Calculated properties

Q: What does HSE06@PBE give for a sheet of Bi2Sb2Te3Se3 (+1.6% biaxial strain in its plane)?
A: The theoretical E_g is 0.74 eV.

Q: What does PBEsol give for a sheet of MgPbO2?
A: The theoretical E_g is 2.71 eV.

Task: estimate the HSE06@PBE result for tetragonal ordered In0.5Al0.5Sb (P-4m2, No. 115) (at p = 2 GPa).
Answer: theoretical E_g 1.31 eV

Q: What does PBEsol give for hexagonal sodium strontium tin oxide Na2SrSnO4 (P-6m2, No. 187)?
A: The theoretical E_g is 0.31 eV.

Q: What does PBE0@PBE give for GeSiN2O (Cc) (+1.5% biaxial strain in the (100) plane, other dimensions held)?
A: The theoretical E_g is 5.69 eV.

Q: What does LAK give for tetragonal TeMoO6 (P4/mmm, No. 123) (keeping the WMoO6 lattice)?
A: The theoretical E_g is 0.00 eV.

Q: What does HSE06 give for orthorhombic copper indium oxide (Pna2_1, No. 33)?
A: The theoretical E_g is 1.61 eV.

Q: What does PBE0 give for hexagonal lanthanum oxysulphide (under biaxial strain of +1.5% in the (0001) plane, other dimensions fixed)?
A: The theoretical E_g is 4.88 eV.

Q: What does revPBE give for orthorhombic iron nickel fluoride FeNiF4 (Cmmm, No. 65) (remark: doubtful: so small a gap may close between the k-points)?
A: The theoretical E_g is 0.03 eV.

Task: estimate the SCAN result for rhombohedral Fe2Co intermetallic (R32, No. 155) ((0001) in-plane biaxial strain of -2.25%).
Answer: theoretical E_g 0.00 eV

Q: What does HSE06@PBE give for trigonal SnSSe (P3m1, No. 156) (keeping the ZrSSe lattice)?
A: The theoretical E_g is 1.34 eV.
Experiment gives SnSSe (alloy, P-3m1) a band gap of 1.59 eV (nanostructure, diffuse reflectance).

Task: estimate the HSE06@PBE result for tetragonal ordered W0.75Mo0.25O3 (P4/mmm, No. 123) ((110) in-plane biaxial strain of +1%).
Answer: theoretical E_g 1.80 eV